Computed values

Task: estimate the rVV10 result for a 2D form of Hf1 Se1 Ta1 (space group P4/nmm, no. 129) (3-layer).
Answer: cleaving energy 0.62 J m-2

Task: estimate the PBEsol+DMFT result for Mn substituting for Cr (site 2 of 3) in Cr5B6 (space group Cmmm) (1 in 20).
Answer: maximum PM-phase persistent d-shell moment 0.918 μ_B and maximum instantaneous local moment of a d shell 2.093 μ_B

Q: What does HSE06 hybrid DFT give for Si_As (5-fold site) in As3 La2 Pd4 Te1 (space group C222, no. 21) (on 1 of 9 sublattice sites)?
A: The substitution energy is 0.02 eV.

Task: estimate the HSE06 hybrid DFT result for neutral Va_Ca (site 2 of 2) in Ca2 Se4 Sr1 Y1 (space group P2/m, no. 10) (supercell of 32 atoms).
Answer: N(E) within ~0.4 eV of EF 0.186 states/eV per atom

Q: What does HSE06 hybrid DFT give for Ag1 Sc1 Te2 (space group R3m, no. 160)?
A: The calculated maximum gap around the Fermi energy is 1.008 eV and the calculated HOMO-LUMO energy gap ΔEHL is 1.008 eV.

Task: estimate the r2SCAN meta-GGA result for neutral H_i in Ge3 Ir4 La2 Ti1 (space group P-4m2, no. 115) (30-atom cell, chemical potentials of the pure elements).
Answer: formation energy E_f -0.19 eV

Q: What does r2SCAN meta-GGA give for Ag1 In1 Te2 (space group Pna21, no. 33)?
A: The enthalpy of formation is -0.37 eV/atom.
Measurements on Ag1 In1 Te2 (I-42d) find a formation enthalpy of -115 kJ/mol (at 298 K, by electromotive force measurements).

Task: estimate the r2SCAN meta-GGA result for Ca3 Pd2 (space group P4/mbm, no. 127).
Answer: length of lattice vector a 7.785 angstrom and c 4.159 angstrom

Task: estimate the GGA-PBEsol result for a neutral P vacancy (site 3 of 7) in In7AlP7As (space group Pm) (32-atom cell) (remark: doubtful).
Answer: total magnetic moment per cell 0.139 μ_B and largest atomic spin magnetic moment 0.014 μ_B

Q: What does GGA-PBEsol give for VCrMnGe (space group F-43m) (remark: doubtful)?
A: The enthalpy of formation is -0.22 eV/atom.

Task: estimate the HSE06 hybrid DFT result for neutral Va_Sc (3-fold site) in Bi1 P2 Sc3 (space group P63/mmc, no. 194) (36-atom cell, chemical potentials of the pure elements) (remark: doubtful: it includes the strain energy of another functional's geometry).
Answer: formation energy E_f 3.66 eV

Q: What does GGA-PBEsol give for a (10-10) film of Ca2Pd4InSn (about 8 Å thick, with Eu for the outermost Ca)?
A: The average nearest-neighbor distance is 2.723 angstrom, the separation of the outermost nuclei along the surface normal is 6.370 angstrom and the distance from a substituted site to the nearest host atom in the film is 2.921 angstrom.

Q: What does GGA-PBEsol give for Sb_S (site 1 of 3) in Ge2 S1 Se1 (space group P3m1, no. 156) (on 1 of 12 sublattice sites)?
A: The length of lattice vector a is 3.836 angstrom, the c is 19.59 angstrom, the mean dopant–neighbour distance over the 6 closest atoms is 2.794 angstrom and the relative variation of the volume per atom is 0.950 %.

Q: What does r2SCAN meta-GGA give for H_O (site 3 of 3) in Fe1 Na1 O8 Se2 (space group C2/m, no. 12) (on 1 of 24 sublattice sites)?
A: The total magnetic moment per cell is 14 μ_B and the largest atomic spin magnetic moment is 3.943 μ_B.

Q: What does HSE06 hybrid DFT give for a 2D form of Mo1 Se1 Te3 V1 (space group C2/m, no. 12) (2-layer)?
A: The work function Φ is 5.03 eV.

Q: What does mBEEF give for neutral Va_Si in Cu1 Ni1 Si2 Y1 (space group I-4m2, no. 119) (25-atom cell, chemical potentials of the pure elements) (remark: doubtful: it includes the strain energy of another functional's geometry)?
A: The formation energy E_f is 2.67 eV.

Task: estimate the GGA-PBEsol result for a neutral Ca vacancy in Ca2Pt3Cu (space group R-3m) (24-atom cell).
Answer: N(E) within ~0.4 eV of EF 0.489 states/eV per atom

Task: estimate the PET-OMat-S (machine-learned potential) result for Pb1 Y2 Zn2 (space group P4/mbm, no. 127).
Answer: V/N 23.7 Å³/atom

Task: estimate the r2SCAN meta-GGA result for the (100) facet of Ge2 Ti3 Zr1 (space group I4mm, no. 107) (3.7 Å thick).
Answer: γ_surf 2.06 J m-2

Q: What does GGA-PBEsol give for O4 Rb2 U1 (space group I4/mmm, no. 139)?
A: The length of lattice vector a is 4.331 angstrom and the c is 13.90 angstrom.
When O4 Rb2 U1 (I4/mmm) is measured, a = 4.345, c = 13.83 Å (K2MgF4 type).

Q: What does PBEsol+D3(BJ) give for the (110) surface of MgCdSSe (space group P4/mmm) (10.9 Å film)?
A: The IP is 5.10 eV.

Task: estimate the PBEsol+DMFT result for a neutral Fe vacancy in FeCo4Ga3 (space group R-3m) (32-atom cell).
Answer: maximum PM-phase persistent d-shell moment 2.541 μ_B and maximum instantaneous local moment of a d shell 2.753 μ_B

Q: What does r²SCAN+D3(BJ) give for neutral Va_C (site 4 of 6) in C2 Si1 V1 (space group P3m1, no. 156) (supercell of 48 atoms)?
A: The N(E) within ~0.4 eV of EF is 0.391 states/eV per atom.

Task: estimate the PBEsol+SOC result for a (001) slab of Ce1 Sb1 Te1 (about 9 Å thick, with sulfur in place of the outermost tellurium).
Answer: work function Φ 4.08 eV

Q: What does GGA-PBEsol give for the (110) facet of C1 Ge4 (space group C2/m, no. 12) (3.6 Å thick)?
A: The average nearest-neighbor distance is 2.037 angstrom, the film thickness t from the outermost nuclear positions is 2.630 angstrom and the smallest interatomic separation is 1.932 angstrom.

Task: estimate the HISS result for Fe5 Ga3 (space group Cmmm, no. 65) (remark: doubtful: it relaxed to a cell whose proportions differ from the given one's by over 8%).
Answer: N(E) within ~0.4 eV of EF 0.248 states/eV per atom, spin polarisation of the electronic states near the Fermi level -15.77 % and largest atomic spin magnetic moment 3.175 μ_B

Task: estimate the r2SCAN meta-GGA result for neutral C_i in Cu1 Pd5 Se8 (space group I-4m2, no. 119) (supercell of 28 atoms).
Answer: N(E) within ~0.4 eV of EF 0.448 states/eV per atom

Q: What does r²SCAN+D3(BJ) give for the (110) facet of full-Heusler Ba2AuSb (8.6 Å thick)?
A: The E_vac − E_CBM is 2.58 eV.

Task: estimate the HSE06 hybrid DFT result for the (110) facet of Co2 Fe3 Rh1 (space group P4/mmm, no. 123) (4.0 Å thick).
Answer: calculated band gap Eg 0.00 eV

Task: estimate the GGA-PBEsol result for Ag1 Ni4 Zr1 (space group F-43m, no. 216).
Answer: N(E) within ~0.4 eV of EF 0.759 states/eV per atom

Q: What does GGA-PBEsol give for Cl_I (next to 1 Ge) in Ge1 Hg1 I6 K2 (space group R3, no. 146) (on 1 of 24 sublattice sites) (remark: doubtful: it relaxed to a cell whose proportions differ from the given one's by over 8%)?
A: The substitution energy is -0.61 eV.

Q: What does HSE06 hybrid DFT give for Al1 H6 Lu1 (space group Fm-3m, no. 225)?
A: The calculated band gap Eg is 3.92 eV.